Mg₂Zn₂S₃Se [Cm], superlattice, 4/4 stacking; DFT-PBE; volume per atom: 22.4 Å³ per atom
TiAl [P6̄m2], superlattice, 1/1 stacking; EAM (force field); volume per atom: 16.6 Å³ per atom
LiMg [P6̄m2], superlattice, 1/1 stacking; MEAM (force field); volume per atom: 21.0 Å³ per atom
BaAgAs [P6₃/mmc]; DFT-PBEsol; volume per atom: 26.7 Å³ per atom; vs expt.: volume 27.32 Å³/atom (diffraction)
BP, freestanding sheet; DFT-HSE06; theoretical E_gap: 1.35 eV
ScSbSeTe₂, freestanding sheet, bilayer, 180° twist, Te on top of Sc; PBE+D3(BJ) (remark: doubtful); work function: 5.64 eV
MoSeTe, freestanding sheet, untwisted bilayer, Te facing a hollow of the other layer; DFT-HSE06; theoretical E_gap: 1.22 eV
Pd₄SnPbGe₂ [P2₁], superlattice, 2/2 stacking; LAK (remark: doubtful: it includes the strain energy of another functional's geometry); ΔEf: -0.26 eV atom⁻¹
AgCuIn₂Se₂S₂ [C2], superlattice, 1/1 stacking; DFT-PBE; volume per atom: 25.2 Å³ per atom
Zr₂MoWN₄ [P6̄m2], superlattice, 1/1 stacking; PET-MAD-S 1.6 (machine-learned potential); C44: 7.40 GPa; Hill-averaged Poisson ratio: 0.446
wurtzite AlN [P6₃mc]; DFT-PBE; direction-averaged hole mass mh (harmonic mean): 0.658 m_0
AlVSe2S2 [Pm], 1 + 1 superlattice; PBE+D3(BJ); volume per atom: 19.0 Å³ per atom
CsSnClIBr [P4/mmm], superlattice, 2/2 stacking; DFT-r2SCAN; D_calc: 3.990 g/cm^3; ⟨dNN⟩: 3.128 Å; lattice parameter a: 6.095 Å; lattice parameter c: 22.13 Å; average distance from I to its 2 nearest neighbors: 3.048 Å; average distance from Br to its 2 nearest neighbors: 3.047 Å
AlVO₄ [P6₃mc]; MS2 (remark: doubtful: it includes the strain energy of another functional's geometry); ΔEf: -2.74 eV atom⁻¹
NbNi₃ [Pmmn]; PW91; ΔEf: -0.33 eV atom⁻¹; vs expt.: formation enthalpy -127.2 kJ/mol (powder, calorimetry)
Ti2AgLi [P4mm]; r²SCAN+D3(BJ); volume per atom: 16.6 Å³ per atom
Hf₂SO [P6̄m2]; MACE-MPA-0+D3(BJ) (machine-learned potential); Hill-averaged shear modulus GH: 39.85 GPa; Young's modulus (Voigt–Reuss–Hill average): 110.2 GPa; C11: 279.1 GPa; C12: 63.67 GPa; C13: 104.2 GPa; C33: 312.0 GPa
BN, freestanding sheet; rev-vdW-DF2; electron affinity: 1.68 eV
Ga₄SbPAs₂ [Pm], superlattice, 1/1 stacking; GFN1-xTB (tight binding); Hill-averaged shear modulus GH: 28.54 GPa; Young's modulus (Voigt–Reuss–Hill average): 73.81 GPa
InGaSb2 [P-4m2], 3 + 3 superlattice; PET-OMat-S (machine-learned potential); volume per atom: 33.2 Å³ per atom
CdHgZn2Te4 [P3m1], 2 + 2 superlattice; DFT-PBE (remark: doubtful: it includes the strain energy of another functional's geometry); ΔEf: -0.36 eV atom⁻¹
Mg₂ZnCuO₄ [P6̄m2], superlattice, 1/1 stacking; DFT-r2SCAN; total magnetic moment per atom: 0.12 Bohr magnetons per atom
chalcopyrite CuGaS₂ [I4̄2d]; DFT-PBE; direction-averaged hole mass mh (harmonic mean): 0.322 m_0; vs expt.: hole mass 0.69 m_e (single crystal, Hall-effect analysis)
NaLiMgGeO₄ [Cm], superlattice, 1/1 stacking; DFT-PBEsol; D_calc: 4.050 g/cm^3; ⟨dNN⟩: 1.986 Å; lattice parameter a: 10.40 Å; unit cell dimension b: 2.951 Å; lattice parameter c: 5.165 Å; lattice angle β of the conventional cell: 99.16 °
MgCuO2 [P-6m2]; SevenNet-0 (machine-learned potential); C11: 129.2 GPa; C12: 138.0 GPa; C13: 95.74 GPa; C33: 258.5 GPa; C44: 63.76 GPa; highest zone-center phonon frequency of the computed cell: 507.1 cm-1
CuAgIn₂S₄ [P4̄m2], superlattice, 2/2 stacking; DFT (LDA); volume per atom: 21.8 Å³ per atom
NaLaTiSnO₆ [P4mm], superlattice, 1/1 stacking; DFT-PBEsol (remark: doubtful); direction-averaged hole mass mh (harmonic mean): 1.899 m_0
SiGeN2O [Cm], 2 + 2 superlattice; DFT-PBE; direction-averaged hole mass mh (harmonic mean): 2.681 m_0
Ti₂NbVCr₂N₆ [P3m1], superlattice, 1/1 stacking; DFT-PBEsol; total magnetic moment per atom: 0.35 Bohr magnetons per atom
CdMgSSe [P3m1]; MACE-MPA-0 (machine-learned potential); ΔEf: -0.98 eV atom⁻¹
Hg2PbGeO6 [R-3], 1 + 1 superlattice; DFT-PBE; volume per atom: 13.2 Å³ per atom
HfSSe, freestanding sheet, two monolayers in the same orientation, sulfur above sulfur; PBE+D3(BJ); bilayer E_bind per unit area: 0.391 J m-2